Simulation summary

compound, space group, theory, remark, result, experiment
rhombohedral CsOsCl6, R-3, r2SCAN+rVV10, -, largest atomic moment 1.60 μB; magnetisation 0.00 T; lead of parallel spins over the best other order -32 meV per magnetic atom, -
orthorhombic Sr2VTcO6, Cmmm, r2SCAN+U, -, largest atomic moment 1.41 μB; magnetisation 0.10 T, -
orthorhombic CaFe2Se4, Cmmm, r2SCAN meta-GGA, -, largest atomic moment 3.46 μB; magnetisation 0.00 T; lead of parallel spins over the best other order -277 meV per magnetic atom, -
rhombohedral Th3PaO8, R-3m, r2SCAN meta-GGA, -, largest atomic moment 0.76 μB, -
monoclinic LiMn3FeF10, C2, GGA-PBE, -, largest atomic moment 4.02 μB; magnetisation 0.00 T; lead of parallel spins over the best other order -135 meV per magnetic atom, -
tetragonal Ta7Fe4Si2C7, I4/mmm, r2SCAN meta-GGA, the magnetic order is undecided, largest atomic moment 2.62 μB; magnetisation 0.42 T; size of the spin polarisation at Fermi level 6 %; lead of parallel spins over the best other order 2 meV per magnetic atom, -
hexagonal FeOs3, P63/mmc, r2SCAN meta-GGA, -, largest atomic moment 2.16 μB; magnetisation 0.00 T; size of the spin polarisation at Fermi level 0.0 %; lead of parallel spins over the best other order -10.8 meV per magnetic atom, -
orthorhombic CdMn3S4, Pmn21, r2SCAN meta-GGA, the magnetic order is undecided, largest atomic moment 4.20 μB; magnetisation 0.00 T; lead of parallel spins over the best other order -121 meV per magnetic atom, -
cubic NeFeF3, Pm-3m, r2SCAN+U, -, largest atomic moment 4.09 μB; magnetisation 0.00 T; lead of parallel spins over the best other order -167 meV per magnetic atom, -
monoclinic La2NiGaO6, C2/m, r2SCAN+U, -, largest atomic moment 1.06 μB; magnetisation 0.10 T, -
monoclinic Mn(HPO4)(OH), Cc, r2SCAN+U+rVV10, -, largest atomic moment 3.34 μB; magnetisation 0.00 T; lead of parallel spins over the best other order -1 meV per magnetic atom, -
orthorhombic GdFe3NiB4, Pmn21, r2SCAN meta-GGA, -, largest atomic moment 7.00 μB; magnetisation 0.00 T; size of the spin polarisation at Fermi level 0.0 %; lead of parallel spins over the best other order -26 meV per magnetic atom, -
tetragonal Fe2ThPaN4, P4/mmm, r2SCAN meta-GGA, -, largest atomic moment 2.28 μB; magnetisation 0.00 T; size of the spin polarisation at Fermi level 0.0 %; lead of parallel spins over the best other order -7 meV per magnetic atom, -
cubic TiFeCo2, Fm-3m, GGA-PBE, -, largest atomic moment 2.85 μB; magnetisation 1.27 T; size of the spin polarisation at Fermi level 10 %; lead of parallel spins over the best other order 92 meV per magnetic atom, -
KMn2Zn2As3, Pmma, r2SCAN meta-GGA, -, largest atomic moment 3.94 μB; magnetisation 0.00 T; lead of parallel spins over the best other order -329 meV per magnetic atom, -
tetragonal UAsS, I4/mmm, r2SCAN+rVV10, the magnetic order is undecided, largest atomic moment 2.35 μB; magnetisation 0.47 T; size of the spin polarisation at Fermi level 83 %; lead of parallel spins over the best other order 1 meV per magnetic atom, "UAsS (P4/nmm): ordered moment 1.14 μB (for U, neutron diffraction), saturation moment per atom 0.39 μB (4.2 K, spontaneous moment from easy-axis magnetisation)"
Li3MgNi2O6, C2/m, r2SCAN+U, -, largest atomic moment 0.72 μB; magnetisation 0.12 T; size of the spin polarisation at Fermi level 100 %; lead of parallel spins over the best other order 9 meV per magnetic atom, -
tetragonal Rb4FeSbCl12, P4/mmm, r2SCAN+U+rVV10, -, largest atomic moment 4.07 μB; magnetisation 0.00 T; lead of parallel spins over the best other order -6 meV per magnetic atom, -
triclinic Ac2CuTcO6, P-1, r2SCAN meta-GGA, -, largest atomic moment 1.57 μB; magnetisation 0.00 T; lead of parallel spins over the best other order -44.3 meV per magnetic atom, -
cubic LuCu3Mn4O12, Im-3, r2SCAN meta-GGA, -, largest atomic moment 2.70 μB; magnetisation 0.62 T; size of the spin polarisation at Fermi level 100 %; lead of parallel spins over the best other order 34 meV per magnetic atom, -
YFe3Co2, Cccm, r2SCAN meta-GGA, -, largest atomic moment 2.80 μB; magnetisation 1.43 T; size of the spin polarisation at Fermi level 58 %; lead of parallel spins over the best other order 158 meV per magnetic atom, -
triclinic Mn5(AsF6)2F18, P-1, r2SCAN+U, -, largest atomic moment 2.38 μB; magnetisation 0.00 T; lead of parallel spins over the best other order -3 meV per magnetic atom, -
tetragonal Mn2OSe, I-42d, r2SCAN meta-GGA, -, largest atomic moment 3.81 μB; magnetisation 0.00 T; lead of parallel spins over the best other order -232.5 meV per magnetic atom, -
rhombohedral Fe2Ni3Pd3, R-3m, r2SCAN meta-GGA, -, largest atomic moment 3.40 μB; magnetisation 1.12 T; size of the spin polarisation at Fermi level 54 %; lead of parallel spins over the best other order 84.1 meV per magnetic atom, -
monoclinic Bi2CoFeO6, P2/c, r2SCAN+U, -, largest atomic moment 3.75 μB; magnetisation 0.00 T; lead of parallel spins over the best other order -162 meV per magnetic atom, -
FeCuAl2, Fm-3m, r2SCAN meta-GGA, -, largest atomic moment 1.85 μB; magnetisation 0.00 T; size of the spin polarisation at Fermi level 0.0 %; lead of parallel spins over the best other order -48 meV per magnetic atom, -
tetragonal Mn2Fe2Ge, P4/nmm, r2SCAN meta-GGA, -, largest atomic moment 3.53 μB; magnetisation 0.00 T; size of the spin polarisation at Fermi level 0.0 %; lead of parallel spins over the best other order -60 meV per magnetic atom, -
monoclinic CuNi2(HPO4)2(OH)2, P21/c, r2SCAN meta-GGA, -, largest atomic moment 1.67 μB; magnetisation 0.00 T; lead of parallel spins over the best other order -9 meV per magnetic atom, -
orthorhombic KMnCrSe2, Cccm, r2SCAN meta-GGA, -, largest atomic moment 4.00 μB; magnetisation 0.00 T, -
FeCl3, R-3c, r2SCAN+U, -, largest atomic moment 4.01 μB; magnetisation 0.00 T; lead of parallel spins over the best other order -131 meV per magnetic atom, "FeCl3 (R-3): ordered moment 4.3 μB (for Fe, 4.2 K)"
rhombohedral Ta3Mn5Sn2, R-3m, r2SCAN meta-GGA, -, largest atomic moment 3.18 μB; magnetisation 0.82 T; size of the spin polarisation at Fermi level 18 %; lead of parallel spins over the best other order 78 meV per magnetic atom, -
Rb3Na2Ni2F12, Cm, r2SCAN+U, the magnetic order is undecided, largest atomic moment 0.91 μB; magnetisation 0.04 T; lead of parallel spins over the best other order 0.0 meV per magnetic atom, -